How well do first-principles methods describe RbF (Fm-3m)?

### Bulk modulus
| source | value | notes |
|---|---|---|
| SCAN | 32.09 GPa | calculated |
| MACE-MPA-0+D3(BJ) (machine-learned potential) | 25.91 GPa | calculated |
| DFT-LDA | 38.46 GPa | calculated |
| PBE+D4 | 26.44 GPa | calculated |
| experiment | 26.2 GPa | NaCl structure, 298 K, adiabatic |
| experiment | 27.72 GPa | rock salt, 295 K, adiabatic, from single-crystal constants, ultrasonic pulse |
| experiment | 28.02 GPa | rock salt, single crystal, 300 K, adiabatic, ultrasonic pulse |
| experiment | 26.68 GPa | 298 K, isothermal |

### Static dielectric constant
| source | value | notes |
|---|---|---|
| DFT-LDA | 6.062 | calculated |
| experiment | 6.5 | table mostly at 300 K |
| experiment | 6.48 | 293 K |
| experiment | 6.2 | rock-salt |
| experiment | 5.99 | 4.2 K |

### C12
| source | value | notes |
|---|---|---|
| PBE+D4 | 12.37 GPa | calculated |
| MACE-MPA-0+D3(BJ) (machine-learned potential) | 10.14 GPa | calculated |
| SCAN | 13.36 GPa | calculated |
| DFT-LDA | 16.26 GPa | calculated |
| experiment | 13.95 GPa | 300 K |
| experiment | 14 GPa | 295 K |

### Debye temperature
| source | value | notes |
|---|---|---|
| SCAN | 229 K | calculated |
| DFT-LDA | 240.6 K | calculated |
| PBE+D4 | 222.7 K | calculated |
| MACE-MPA-0+D3(BJ) (machine-learned potential) | 219.9 K | calculated |
| experiment | 216 K | NaCl structure, 298 K, from Debye-Waller factors, X-ray/neutron diffraction or Mossbauer |
| experiment | 228 K | - |

### C44
| source | value | notes |
|---|---|---|
| PBE+D4 | 10.21 GPa | calculated |
| SCAN | 9.18 GPa | calculated |
| MACE-MPA-0+D3(BJ) (machine-learned potential) | 9.13 GPa | calculated |
| DFT-LDA | 9.97 GPa | calculated |
| experiment | 9.25 GPa | 300 K |
| experiment | 9.1 GPa | rock salt, single crystal |
| experiment | 9.5 GPa | rock-salt |